With HSE, we obtain for CsCeAuSe3 (Cmcm) a calculated E_gap of 1.37 eV.
Calculations on Co2Pd2Be (I4/mmm) with r²SCAN yield a calculated E_gap of 0.00 eV.
Calculations on YMn6Ge6 (P6/mmm) with r²SCAN yield a calculated E_gap of 0.00 eV.
With r²SCAN, we obtain for Na2Ag4S3 (C2/m) a calculated E_gap of 0.17 eV.
With HSE, we obtain for LiIn3As2Se2 (P-4m2) a calculated E_gap of 1.10 eV.
Calculations on LiScRhBi (F-43m) with HSE yield a calculated E_gap of 0.56 eV.
With r²SCAN, we obtain for TiBeGe (I4/mmm) a calculated E_gap of 0.00 eV.
With DD-r2SCANH, we obtain for KClO4 (Pnma) a calculated E_gap of 11.24 eV. When KClO4 (Pnma) is measured, the band gap is 6.0 eV (approximate value).
With HSEsol, we obtain for RbCdAs (P-6m2) a calculated E_gap of 0.32 eV.
With DD-r2SCANH with spin-orbit coupling, we obtain for TlPbPS4 (Pnma) a calculated E_gap of 2.81 eV.
Calculations on La(SeO4)Br (C2/m) with HSE yield a calculated E_gap of 3.80 eV.
Calculations on SnCl2 (tin dichloride) (Pmn21) with HSE yield a calculated E_gap of 3.40 eV. In the lab, SnCl2 (Pnma) shows a band gap of 3.9 eV (300 K, diffuse reflectance).
With r2SCAN+U+rVV10, we obtain for TlFeCl3F (Amm2) a calculated E_gap of 1.58 eV.
Calculations on Pd4SbTe7 (P3m1) with vdW-DF-cx yield a calculated E_gap of 0.00 eV.
Calculations on MgInBr3 (Pm-3m) with HSE yield a calculated E_gap of 3.94 eV.
With r2SCAN0, we obtain for BeCl2 (beryllium dichloride) (I-43m) a calculated E_gap of 9.23 eV.
With r²SCAN, we obtain for Zn2P2S6 (zinc hexathiohypodiphosphate) (C2/m) a calculated E_gap of 2.49 eV. In experiments on it, the band gap is 3.5 eV.
With G0W0 with spin-orbit coupling, we obtain for CsTl3F4 (Cm) a calculated E_gap of 5.40 eV.
With r²SCAN, we obtain for CaMn3Fe3P4 (P-6m2) a calculated E_gap of 0.00 eV.
Calculations on LuZnON (P4/nmm) with HSE yield a calculated E_gap of 1.77 eV.
Calculations on ordered Ba0.5Sr0.5O (P63/mmc) with HSE yield a calculated E_gap of 4.26 eV.
Calculations on Li2FeO3 (C2/m) with r²SCAN yield a calculated E_gap of 0.71 eV.
With HSE, we obtain for C40 tungsten silicide a calculated E_gap of 0.43 eV. In experiments on WSi2 (hexagonal, P6222), the band gap is 0.4 eV (film, thermal gap from intrinsic region above 800 K, metastable phase, sheet resistivity vs temperature).
Calculations on spinel zinc aluminum sulfide with HSEsol yield a calculated E_gap of 3.36 eV. Experiment gives ZnAl2S4 (Fd-3m) a band gap of 3.42 eV (spinel).